First-principles data

Formula; Symmetry; Case; Functional; Remark; Result; experiment
NaLiTiCoO4; Cm; +4.5% shear strain between [001] and [010]; GGA-PBE; doubtful; net magnetization 0.4 μB/atom; -
B2 YZn; Pm3̄m, No. 221; -; GGA-PBEsol; -; incompressibility 66 GPa; bulk modulus 64.2 GPa (single crystal, from single-crystal elastic constants)
Mg₄S₂SeTe; Imma, No. 74; Imma-type order, 46% pairs of dissimilar atoms; PET-OMat-S (machine-learned potential); -; total energy with respect to the Cmmm-ordered phase -23.83 meV per atom; -
bismuth niobate; I4̄m2, No. 119; under an applied pressure of 5 GPa; GGA-PBE; -; mean atomic volume 16 Å³ per atom; BiNbO4 (P-1) at ambient pressure: volume 13.55 Å³/atom (diffraction)
Cs₃Cu₈Se₆; C2/m, No. 12; (001) plane strained biaxially by -0.5%; vdW-DF-cx; doubtful; electronic DOS in a window of about ±0.4 eV centered on the Fermi energy 0.237 states/eV per atom; -
GaInMgO₄; R3m, No. 160; (0001) plane strained biaxially by -1.5%; GGA-PBE; -; calculated band gap Eg 2.2 eV; -
AgBiLi₂; F4̄3m, No. 216; ε_[001] = +1%, uniaxial; GGA-PBEsol; -; "electronic DOS in a window of about ±0.2 eV centered on the Fermi energy 0.069 states/eV per atom; E_strain 0.049 meV per atom; uniaxial stress σ (positive in tension) 0.105 GPa"; -
O₅TaV; Pmn2₁, No. 31; (010) plane strained biaxially by +0.8%; WC; -; mean atomic volume 13 Å³ per atom; unstrained O5TaV (Pnma): volume 16.19 Å³/atom (diffraction)
yttrium orthoaluminate; R3̄c, No. 167; -; PET-OMat-S (machine-learned potential); doubtful: the cell is unstable against strain in DFT; "C44 109.6 GPa; polycrystalline Poisson's ratio ν (Hill average) 0.399; polycrystalline longitudinal elastic wave velocity vl 6.861 km/s; S-wave velocity of the polycrystalline material 2.816 km/s; Debye temperature from elastic wave velocities 435.4 K"; "YAlO3 (Pnma): longitudinal speed of sound 8.13 km/s (at room temperature, from the elastic moduli and density); YAlO3 (perovskite structure, Pnma): transverse speed of sound 4.57 km/s (polycrystal)"
SSeSn₂; Pmn2₁, No. 31; -; r²SCAN; doubtful: it includes the strain energy of another functional's geometry; formation enthalpy -0.5 eV atom⁻¹; -
Cu3Pb; P-6m2; on the lattice of Cu3Ge; RPBE; -; "electronic DOS in a window of about ±0.2 eV centered on the Fermi energy 0.282 states/eV per atom; average Fermi velocity 10.60 10⁵ m/s"; -
cadmium chromium sulfide thiospinel; -; magnetic ordering: ferromagnetic; PBE+U; -; net magnetization 0.9 μB/atom; CdCr2S4 (Fd-3m): saturation moment per atom 0.8286 μB (single crystal, 4.5 K, SQUID magnetometry at 1 T)
hexagonal close-packed lithium metal; -; (112̄0) plane strained biaxially by +3.6%; GGA-PBEsol; -; "a 3.125 Å; lattice constant c 5.168 Å; volumetric mass density 0.544 g/cc; average nearest-neighbor distance ⟨dNN⟩ 2.985 Å; smallest first-neighbour distance of lithium 2.985 Å; longest Li bond length in the first coordination shell 3.158 Å"; "unstrained Li (alpha, hcp (Mg type), P63/mmc): a = 3.111 Å (below 72 K); unstrained Li (hcp, P63/mmc): density 0.544 g/cm³ (78 K, X-ray diffraction)"
TaTiN2; Pmm2; -; MACE-MPA-0 (machine-learned potential); -; mean atomic volume 10 Å³ per atom; -
K₃O₁₂W₄; Im3̄m, No. 229; +2% [001] uniaxial strain, lateral dimensions fixed; PET-MAD-S 1.6 (machine-learned potential); -; "E_strain 5.961 meV per atom; uniaxial stress σ (positive in tension) 7.467 GPa"; -
Hf₂N₃Zr₂; R3m, No. 160; (0001) plane strained biaxially by +0.8%; PET-OMat-S (machine-learned potential); -; mean atomic volume 14 Å³ per atom; -